CuHgAl4 (P4/mmm) was studied in OFR2, where its calculated band gap equals 0.00 eV.

SnNbS3Se (P3m1) was studied in PBEsol+DMFT, where its largest lasting moment of a d shell in the paramagnet equals 0.259 μB, its largest instantaneous moment of a d shell equals 1.679 μB and its mass enhancement of the quasiparticles equals 1.193.

Ta2VMoGa2 (P-4m2) was studied in r2SCAN meta-GGA (remark: without LO-TO splitting), where its highest zone-center phonon equals 303 cm⁻¹.

Within DD-r2SCANH+SOC, Li2Tl2STe3 (C2) (under biaxial strain of -0.5% in the (001) plane) is found to have a calculated smallest direct gap of 1.385 eV.

Within SevenNet-0 (machine-learned potential), LiInSSe (I212121) is found to have a formation energy of -0.91 eV per atom.

BiPSe3 (R3m) (at 3 GPa) was studied in r2SCAN+D3(BJ) (remark: without LO-TO splitting), where its highest zone-center phonon equals 305 cm⁻¹.

ScMg2 (Cmcm) was studied in HSE06 hybrid DFT (remark: without LO-TO splitting), where its highest zone-center phonon equals 260 cm⁻¹.

Within vdW-DF3-opt2, Zn3Sb6SeS2 (Cm) (remark: doubtful: it includes the strain energy of another functional's geometry) is found to have a formation energy of -0.25 eV per atom.

Within r2SCAN meta-GGA, K2MgI4 (I4/mmm) (remark: without LO-TO splitting) is found to have a highest zone-center phonon of 178 cm⁻¹.

LaMo2Si2C (P4/mmm) was studied in OFR2, where its formation energy equals -0.54 eV per atom.

Ta2W4Ti (R-3m) was studied in DFT (PBEsol), where its elastic constant C33 equals 384.9 GPa, its elastic constant C44 equals 83.47 GPa, its Poisson's ratio (Hill average) equals 0.350, its longitudinal speed of sound in a polycrystal equals 4.661 km/s, its transverse speed of sound in a polycrystal equals 2.239 km/s and its elastic Debye temperature equals 296.5 K.

PbHg3TeSe3 (Cm) was studied in TASK, where its calculated smallest direct gap equals 1.573 eV.

Within HSE06 hybrid DFT, GdSnC (P4/nmm) (cell parameters taken from GdSnO) is found to have a lowest optical phonon at the zone centre (negative if imaginary) of 52.36 cm⁻¹.

Ta2Se (P4/nmm) (-0.8% uniaxial strain along [110]) was studied in r2SCAN+D3(BJ), where its lowest optical phonon at the zone centre (negative if imaginary) equals 41.90 cm⁻¹.

Ca4Cu2SbAsBi2 (Cm) was studied in DFT (PBEsol), where its density of states within about 0.2 eV of the Fermi level equals 0.489 states/eV per atom.

CrB4 (Immm) was studied in revTPSS, where its density of states within about 0.2 eV of the Fermi level equals 0.105 states/eV per atom.

Li3Ga (Fm-3m) (at 3 GPa) was studied in r2SCAN meta-GGA, where its lowest optical phonon at the zone centre (negative if imaginary) equals 234.0 cm⁻¹.

Within PET-OMat-S (machine-learned potential), RbLi2BiCl6 (R-3) is found to have a shear modulus (Hill average) of 6.23 GPa, a Young's modulus (Hill average) of 16.21 GPa, an elastic constant C11 of 27.91 GPa, an elastic constant C12 of 10.30 GPa, an elastic constant C13 of 7.15 GPa and an elastic constant C33 of 19.69 GPa.

RbCuO2 (Cmcm) was studied in r2SCAN meta-GGA (remark: without LO-TO splitting), where its highest zone-center phonon equals 684 cm⁻¹.

Within PBEsol+SOC, Cu2SnSiO6 (Pmm2) (remark: not the ground state) is found to have a calculated band gap of 0.00 eV.

PtNi3Al4 (Im-3m) was studied in DFT-LDA, where its volume equals 12.2 Å³ per atom.

Within LDA (VWN), PdCuBiO (P4/nmm) is found to have a density of states within about 0.2 eV of the Fermi level of 0.515 states/eV per atom.

Within r2SCAN meta-GGA, Au5Ag (Cmmm) (-0.5% uniaxial strain along [010]) is found to have a density of states within about 0.2 eV of the Fermi level of 0.273 states/eV per atom, an energy relative to the unstrained cell of 0.092 meV/atom and a uniaxial stress, positive in tension of -0.227 GPa.

KNaIn2I2Br2 (P2/m) was studied in DFT-LDA (remark: doubtful: the cell and its end members may not have kept one structure), where its energy of mixing from KNaIn2I4 and KNaIn2Br4 in the P2/m structure equals 11.92 meV/atom.

Within HSE06 hybrid DFT, TiRu2Ge (Fm-3m) (+1.8% shear strain between [110] and [001]) (remark: doubtful) is found to have a calculated smallest direct gap of 0.829 eV.

Within PET-OMat-S (machine-learned potential), Y6AlGaN2 (Fm-3m) (applied [110]–[001] shear of +2.25%) is found to have an energy relative to the unstrained cell of 2.168 meV/atom and a shear stress of 1.431 GPa.

Within HSE12s+SOC, 9R-BaRuO3 (R-3m) (+1.6% axial strain along [0001] at fixed cross-section) (remark: doubtful) is found to have a calculated band gap of 0.22 eV.

Within r2SCAN meta-GGA, Cs2Hg3Pb2S8 (P-1) is found to have a volume of 31.0 Å³ per atom.

Ba2GdSbO6 double perovskite was studied in PBE0, where its calculated band gap equals 6.38 eV. Experiment gives it a band gap of 4.46 eV (UV-Vis reflectance).

Li4OBr2 (I4/mmm) (+2.25% axial strain along [110] at fixed cross-section) was studied in HSE06+BSE, where its refractive index at 589 nm with excitons equals 2.014.

Within MACE-MPA-0 (machine-learned potential), RuCu3 (P-6m2) is found to have a formation energy of 0.16 eV per atom.

Ba2CdWO6 (I4/m) (at 6 GPa) was studied in HSE06+BSE, where its energy of the lowest bright exciton equals 4.218 eV and its refractive index at 589 nm with excitons equals 2.256.